## monoclinic Pb2CdTeO6 [#15]
DFT-r2SCAN results
remark: without LO-TO splitting
top optical phonon: 697 cm⁻¹

## Ba2Ru3O10 [C2/m]
PBEsol+U results
remark: has imaginary modes; without LO-TO splitting
top optical phonon: 742 cm⁻¹

## rhombohedral cadmium sulphide (CdS) [#160]
r2SCAN+rVV10 results
remark: without LO-TO splitting
top optical phonon: 300 cm⁻¹
measured: CdS (F-43m): highest zone-centre phonon = 246 cm⁻¹ (film, 4.1 nm, 100 K, in situ resonant Raman)

## AgBi(SeO4)2 [I-4]
DFT-r2SCAN results
remark: without LO-TO splitting
top optical phonon: 804 cm⁻¹